Computed values

MgCd₂TeSe₂ (#36)
functional: r2SCAN+rVV10
volume per atom: 29.7 Å³ per atom

Ti₁₆Sn₇O₄₆(CO₂) (#12)
functional: r2SCANh
volume per atom: 10.8 Å³ per atom

BaPd₂GeAs (#139)
functional: r²SCAN
volume per atom: 21.1 Å³ per atom

strontium tin nitride (Sr₄SnN₄) (#2)
functional: r²SCAN
volume per atom: 19.3 Å³ per atom

Pm₁₅BiSe₈O₄₈ (#1)
functional: r²SCAN
volume per atom: 13.0 Å³ per atom

lead hafnium titanium oxide (Pb₁₆HfTi₇O₃₂) (#8), NM calculation
functional: r2SCANh
volume per atom: 18.0 Å³ per atom

ZnGaAsS (#160)
functional: PBEsol
volume per atom: 21.0 Å³ per atom

Sr2Bi2Te5 (P-3m1)
functional: r2SCAN+rVV10
volume per atom: 36.0 Å³ per atom

bismuth aluminum bromide (Bi₅Al₃Br₁₂) (#167)
functional: r2SCAN+rVV10
volume per atom: 33.5 Å³ per atom

MnPt7Sb2 (I4/mmm)
functional: r²SCAN
volume per atom: 17.6 Å³ per atom

α-trisilicon tetranitride
functional: r²SCAN
volume per atom: 10.4 Å³ per atom
measured: volume 10.49 Å³/atom (diffraction)

sodium lutetium titanium oxide (NaLuTi₂O₆) (#26)
functional: r²SCAN
volume per atom: 10.9 Å³ per atom